First-principles data

Q: What does HSE06 give for Re4La2SrO12 [Pmm2]?
A: The volume per atom is 12.8 Å³ per atom.

Q: What does r2SCAN+U give for Fe2TiO4 [P2/c]?
A: The volume per atom is 11.2 Å³ per atom.
In the lab, Fe2TiO4 (Fd-3m) shows a volume of 11.14 Å³/atom (diffraction).

Task: estimate the r2SCAN+rVV10 result for RuYClO6 [P2_1/c].
Answer: maximum magnetic moment on an individual atom 0.90 Bohr magnetons, spontaneous magnetization 0.00 T and magnetic energy difference ΔE = E_other − EFM (lowest-energy other order) -18 meV per magnetic atom

Task: estimate the r2SCAN result for Nb4F7 [Cmmm] (no spin).
Answer: ρ 5.64 g/cc, cohesive energy 5.46 eV atom⁻¹ and density of states at the Fermi energy 0.134 per eV per atom